Mg6TeS5 in P31m
functional: PBEsol
mean clamped-ion dielectric constant: 4.468
lattice thermal conductivity (κxx + κyy + κzz)/3 at 300 K: 7.385 W/(m K)
lattice contribution to the thermal conductivity normal to the c axis at 300 K: 7.022 W/(m K)
κL,c(300 K): 8.111 W/(m K)
κl,avg (300 K, no isotope scattering): 7.626 W/(m K)
static refractive index n(0) averaged over directions: 2.114

CdInGaSe₂Te₂ in C2, uniaxial [001] strain of +2.4%
functional: PBEsol
remark: doubtful
mean clamped-ion dielectric constant: 8.969
static refractive index n(0) averaged over directions: 2.995

Cs₄TlCl₅ in I4
functional: PBEsol
mean clamped-ion dielectric constant: 2.780
static refractive index n(0) averaged over directions: 1.667
double refraction (ne − no): -0.003

Pb₃CdTe₄ in C2/m
functional: PBEsol
remark: doubtful
mean clamped-ion dielectric constant: 27.99
static refractive index n(0) averaged over directions: 5.290

NaCuAl₂O₄ in R-3m, (1,1) superlattice
functional: PBEsol
mean clamped-ion dielectric constant: 3.912
reflectance (589 nm): 13.19 %
refractive index at a wavelength of 589 nm: 2.140
extinction coefficient k at 589 nm: 0.034
refractive index at a wavelength of 193 nm: 1.931
extinction coefficient k at 193 nm: 0.435

KNa₂SbS₂Se₂ in Fmm2
functional: r2SCAN
mean clamped-ion dielectric constant: 4.302
static refractive index n(0) averaged over directions: 2.074

rubidium cadmium chloride (RbCdCl₃) in P6₃/mmc
functional: PBEsol
mean clamped-ion dielectric constant: 3.004
static refractive index n(0) averaged over directions: 1.733
double refraction (ne − no): 0.061
measured: RbCdCl3 (Pnma): refractive index 1.696 (powder, at 589 nm, middle principal value, grain immersion in white light)

ScIn₃O₆ in Pmn2₁
functional: r2SCAN
mean clamped-ion dielectric constant: 5.037
static refractive index n(0) averaged over directions: 2.244

silver nitrate (AgNO₃) in R-3c, shear strain of +3% between the [0001] and [11-20] directions
functional: r2SCAN+D4
mean clamped-ion dielectric constant: 3.477
static refractive index n(0) averaged over directions: 1.865
measured: unstrained AgNO3 (Pbca): refractive index 1.729 (at 589 nm)

RbClF₂ in R-3m
functional: LDA
mean clamped-ion dielectric constant: 2.079
static refractive index n(0) averaged over directions: 1.442
double refraction (ne − no): 0.232

double perovskite Ba2ScNbO6 in Fm-3m
functional: AK13
mean clamped-ion dielectric constant: 4.744
static refractive index n(0) averaged over directions: 2.178
double refraction (ne − no): 0.000

CsZnAgSe₂ in Cmme
functional: r2SCAN
mean clamped-ion dielectric constant: 5.001
static refractive index n(0) averaged over directions: 2.236

K₂Cd₂OSe₂ in C2/m
functional: PBEsol
remark: doubtful
mean clamped-ion dielectric constant: 5.291
static refractive index n(0) averaged over directions: 2.300

lanthanum fluoride selenide (LaSeF) in P-6m2
functional: PBEsol
remark: doubtful
mean clamped-ion dielectric constant: 6.653
static refractive index n(0) averaged over directions: 2.579

Zr₂Ir₂BiSb in P-4m2
functional: PBEsol
remark: doubtful
mean clamped-ion dielectric constant: 17.71
static refractive index n(0) averaged over directions: 4.208

KSr2AsO in P4/mmm
functional: PBEsol
remark: doubtful
mean clamped-ion dielectric constant: 8.885
static refractive index n(0) averaged over directions: 2.981

Sr₂SeTe in R-3m
functional: PBEsol
mean clamped-ion dielectric constant: 5.878
static refractive index n(0) averaged over directions: 2.424
double refraction (ne − no): -0.009

BaTa2O6 in P-31m
functional: LDA
mean clamped-ion dielectric constant: 4.022
static refractive index n(0) averaged over directions: 2.006
double refraction (ne − no): -0.273

Lu₃GaC₂F₄ in Cm
functional: r2SCAN+D3(BJ)
mean clamped-ion dielectric constant: 5.064
static refractive index n(0) averaged over directions: 2.250

Ba₃SrGe₂Te₈ in Pm
functional: r2SCAN
remark: doubtful
mean clamped-ion dielectric constant: 6.960
static refractive index n(0) averaged over directions: 2.638

Li₃BrICl in Cc
functional: PBEsol+D3(BJ)
mean clamped-ion dielectric constant: 2.917
static refractive index n(0) averaged over directions: 1.708

CsBrCl2 in P63/mmc
functional: PBEsol
mean clamped-ion dielectric constant: 2.426
static refractive index n(0) averaged over directions: 1.558
double refraction (ne − no): 0.424

LiCu₂PSe₄ in I-42m
functional: PBEsol
remark: doubtful
mean clamped-ion dielectric constant: 10.66
static refractive index n(0) averaged over directions: 3.265

ZnGa₆SnN₈ in P-42m
functional: PBEsol
remark: doubtful: two programs disagree under PBEsol
mean clamped-ion dielectric constant: 6.954
static refractive index n(0) averaged over directions: 2.637